Calculations on BaCaV2O6 (space group P-6m2) with MACE-MPA-0 (machine-learned potential) (remark: without LO-TO splitting) yield an ω$_{max}$(Γ) of 671 1/cm. Calculations on FeO (iron(II) oxide) (space group Fm$\bar{3}$m) (biaxial ε$_{∥}$ = -2%, (001) plane) with DFT (LDA) yield an average Fermi velocity of 3.136 10⁵ m/s, a highest spin moment of any atom of 3.324 Bohr magnetons, a strain-induced change in total energy of 4.478 meV/atom and a mean in-plane stress (negative in compression) of -3.055 GPa. Measurements on FeO (Fm-3m) find an ordered moment of 4.03 μB (for Fe, for the composition Fe₀.₉₉O, at 8 K, by neutron diffraction, on a powder). Calculations on ordered Sn$_{0.2}$Si$_{0.8}$C (space group R3m) (biaxial ε$_{∥}$ = +1.2%, (10$\bar{1}$0) plane) with GFN1-xTB (tight binding) yield a strain-induced change in total energy of 4.471 meV/atom and a mean in-plane stress (negative in compression) of 5.032 GPa. With DFT (r2SCAN), we obtain for ε-LiV$_{2}$O$_{5}$ a highest spin moment of any atom of 0.386 Bohr magnetons. With PET-MAD-S 1.6 (machine-learned potential), we obtain for Rb2NaBiF6 (space group P4/mmm) an average volume per atom of 18.8 A^3/atom. In the lab, Rb2NaBiF6 (Fm-3m) shows a volume of 18.24 Å³/atom (diffraction). Calculations on Mg$_{4}$HfSnO$_{8}$ (space group P2/m) with DFT-PBE yield a ρ$_{calc}$ of 5.380 g cm⁻³, an avg. NN distance r$_{NN}$ of 2.049 angstrom, a cell length a of 5.198 angstrom, a unit-cell parameter b of 3.110 angstrom, a c lattice constant of 9.973 angstrom and a lattice angle β of the conventional cell of 90.48 deg. With DFT-PBE, we obtain for ordered Mo$_{0.25}$W$_{0.75}$ (space group Fm$\bar{3}$m) an average volume per atom of 16.1 A^3/atom. Calculations on Sn$_{3}$Zr$_{3}$C$_{4}$Ge$_{2}$ (space group P3m1) with DFT (LDA) yield an average volume per atom of 18.9 A^3/atom. With DFT (r2SCAN), we obtain for Cs₃KRb₂Cl₃Br₃ (space group Cmm2, no. 35) (under biaxial strain of +3.6% in the (010) plane, other dimensions fixed) (remark: doubtful) a hole effective mass m$_{h}$* harmonically averaged over directions of 1.828 m_0. With HSE06@PBE, we obtain for MgLaLuO$_{4}$ (space group I4mm) (P = 6 GPa) a theoretical direct gap E$_{g}$,dir of 4.822 eV. Calculations on kappa-phase Zr$_{9}$Mo$_{4}$Ni with DFT-PBE yield a highest spin moment of any atom of 0.000 Bohr magnetons. With DFT-PBEsol, we obtain for LuScInN$_{3}$ (space group Imm2) a ρ$_{calc}$ of 8.453 g cm⁻³, an avg. NN distance r$_{NN}$ of 2.275 angstrom, a cell length a of 3.279 angstrom, a unit-cell parameter b of 4.636 angstrom, a c lattice constant of 9.737 angstrom and an average distance from the Lu site to its 6 nearest neighbors of 2.319 angstrom. Calculations on Mg$_{2}$TiGeO$_{6}$ (space group R3) (ε$_{biax}$ = +1.6% in the (0001) plane, all other strains zero) with DFT-PBE yield a m$_{e}$* of 1.28 m_0. Calculations on ZrWMo$_{4}$N$_{6}$ (space group P3m1) (P = 8 GPa) with rev-vdW-DF2 yield a density of states within about 0.4 eV of the Fermi energy of 0.403 states/eV per atom. Calculations on Cd2STe (space group P3m1) with DFT (LDA) (remark: without LO-TO splitting) yield an ω$_{max}$(Γ) of 266 1/cm. With PBE+D3(BJ), we obtain for Rb$_{3}$Cl$_{2}$Br (space group P$\bar{6}$m2) a C$_{33}$ of 34.33 GPa and a C$_{44}$ of 9.78 GPa.